MoIr3 (space group P63/mmc) (+1.5% biaxial strain in the (0001) plane, other dimensions held) was studied in DFT (PBEsol), where its density of states within about 0.2 eV of the Fermi level equals 0.612 states/eV per atom, its energy relative to the unstrained cell equals 16.50 meV/atom and its mean in-plane stress, positive in tension equals 11.95 GPa.
SrMgZnGa2 (space group I-4m2) (-0.75% biaxial strain in the (110) plane) was studied in rev-vdW-DF2, where its density of states within about 0.2 eV of the Fermi level equals 0.421 states/eV per atom, its energy relative to the unstrained cell equals 0.731 meV/atom and its mean in-plane stress, positive in tension equals -0.717 GPa.
C54 TiGe2 (-0.5% biaxial strain in the (001) plane) was studied in MS-PBEl, where its density of states within about 0.2 eV of the Fermi level equals 0.350 states/eV per atom, its energy relative to the unstrained cell equals 0.751 meV/atom and its mean in-plane stress, positive in tension equals -1.381 GPa.
Co2PbGe2 (space group P-3m1) was studied in hybrid DFT (HSE06), where its density of states within about 0.2 eV of the Fermi level equals 0.413 states/eV per atom, its elastic constant C11 equals 117.8 GPa, its elastic constant C12 equals 130.6 GPa, its elastic constant C13 equals 68.64 GPa, its elastic constant C33 equals 389.6 GPa and its elastic constant C44 equals 48.45 GPa.
Rh3NiGa2 (space group P-3m1) was studied in DFT (PBEsol), where its density of states within about 0.2 eV of the Fermi level equals 0.935 states/eV per atom, its spin polarisation near the Fermi level equals -21.73 % and its largest spin moment on one atom equals 0.462 μB.
KNaCdSn (space group F-43m) was studied in DFT (PBEsol), where its density of states within about 0.2 eV of the Fermi level equals 0.135 states/eV per atom, its shear modulus (Hill average) equals 13.05 GPa, its Young's modulus (Hill average) equals 33.33 GPa, its elastic constant C11 equals 42.78 GPa, its elastic constant C12 equals 15.94 GPa and its elastic constant C44 equals 12.81 GPa.
KMnTe2 (space group I-4m2) was studied in PBEsol+SOC, where its density of states within about 0.2 eV of the Fermi level equals 0.403 states/eV per atom, its largest spin moment on one atom equals 3.747 μB and its largest orbital moment on one atom, in size equals 0.091 μB.
Hf2Se3Te (space group Cm) (at 2 GPa) was studied in rev-vdW-DF2, where its density of states within about 0.2 eV of the Fermi level equals 0.113 states/eV per atom.
YMgRh2Ge2 (space group P-3m1) was studied in hybrid DFT (HSE06), where its density of states within about 0.2 eV of the Fermi level equals 0.339 states/eV per atom.
L10 NiFe (space group P4/mmm) (+1.5% biaxial strain in the (110) plane) was studied in vdW-DF2, where its density of states within about 0.2 eV of the Fermi level equals 0.707 states/eV per atom, its spin polarisation near the Fermi level equals -49.33 %, its largest spin moment on one atom equals 2.659 μB, its energy relative to the unstrained cell equals 2.609 meV/atom and its mean in-plane stress, positive in tension equals 2.237 GPa. Measurements on unstrained NiFe (alloy, Fm-3m) find an ordered moment of 2.6 μB (for Fe, neutron diffuse scattering).
Ni4InSb (space group C2/m) was studied in DFT (LDA), where its density of states within about 0.2 eV of the Fermi level equals 0.634 states/eV per atom.
Within vdW-DF-cx, fluorite-type PtAl2 (space group Fm-3m) (+3.38% shear strain between [001] and [110]) is found to have a density of states within about 0.2 eV of the Fermi level of 0.396 states/eV per atom, a mean Fermi velocity of 9.794 10⁵ m/s, an energy relative to the unstrained cell of 2.842 meV/atom and a shear stress of 1.479 GPa.
Within DFT (r2SCAN), ZrZn2Ge (space group P4/mmm) is found to have a density of states within about 0.2 eV of the Fermi level of 0.288 states/eV per atom, a mean Fermi velocity of 7.912 10⁵ m/s, a Drude plasma energy (mean over directions) of 6.097 eV, a Drude plasma energy (in the basal plane) of 6.237 eV, a Drude plasma energy (along c) of 5.806 eV and a resistivity times mean free path, ρλ (mean over directions) of 13.25 10⁻¹⁶ Ω m².
Within mBEEF, δ-Al3Ni2 (space group P-3m1) (-2% uniaxial strain along [11-20]) is found to have a density of states within about 0.2 eV of the Fermi level of 0.251 states/eV per atom, an energy relative to the unstrained cell of 3.748 meV/atom and a uniaxial stress, positive in tension of -4.421 GPa.
bcc Li (+2.4% uniaxial strain along [001], other dimensions held) was studied in DFT (PBEsol), where its density of states within about 0.2 eV of the Fermi level equals 0.485 states/eV per atom, its mean Fermi velocity equals 8.372 10⁵ m/s, its Drude plasma energy (mean over directions) equals 6.665 eV, its Drude plasma energy (in the basal plane) equals 6.673 eV, its Drude plasma energy (along c) equals 6.649 eV and its resistivity times mean free path, ρλ (mean over directions) equals 9.563 10⁻¹⁶ Ω m². In experiments on unstrained Li (Im-3m), the plasma energy is 6.4 eV (by fitting optical data) and the plasma energy is 6.4 eV (Drude fit to optical data).
Within DFT (r2SCAN), WMoO4 (space group Cmmm) is found to have a density of states within about 0.2 eV of the Fermi level of 0.296 states/eV per atom, a Drude plasma energy (mean over directions) of 4.146 eV and a resistivity times mean free path, ρλ (mean over directions) of 15.68 10⁻¹⁶ Ω m².
Nb2MoRu (space group Fm-3m) was studied in rSCAN, where its density of states within about 0.2 eV of the Fermi level equals 0.477 states/eV per atom and its mean Fermi velocity equals 3.867 10⁵ m/s.
In4HgSeTe2 (space group P2/m) (at 1 GPa) was studied in HSEsol (remark: doubtful: differences from other cells or methods may come from unequal k-meshes, smearings or other settings), where its density of states within about 0.2 eV of the Fermi level equals 0.326 states/eV per atom.
GeV2C2Sn (space group P3m1) (on the lattice of GeSi2C2Sn) was studied in DFT (PBEsol), where its density of states within about 0.2 eV of the Fermi level equals 0.703 states/eV per atom.
V6RhCo (space group Pm-3) was studied in DFT (r2SCAN), where its density of states within about 0.2 eV of the Fermi level equals 0.682 states/eV per atom.
MgNiCuZn (space group F-43m) (at 7.5 GPa) was studied in hybrid DFT (HSE06), where its density of states within about 0.2 eV of the Fermi level equals 0.303 states/eV per atom and its mean Fermi velocity equals 10.71 10⁵ m/s.
Within DFT (r2SCAN), Zr2AlIn (space group Pmmm) is found to have a density of states within about 0.2 eV of the Fermi level of 0.653 states/eV per atom, a mean Fermi velocity of 4.361 10⁵ m/s, a Drude plasma energy (mean over directions) of 4.882 eV and a resistivity times mean free path, ρλ (mean over directions) of 11.78 10⁻¹⁶ Ω m².
Within WC, NbPt2 (space group Immm) (+2% uniaxial strain along [010]) is found to have a density of states within about 0.2 eV of the Fermi level of 0.541 states/eV per atom and a mean Fermi velocity of 6.264 10⁵ m/s.
Within DFT (LDA), BaCu4P2 (space group Cmmm) is found to have a density of states within about 0.2 eV of the Fermi level of 0.368 states/eV per atom.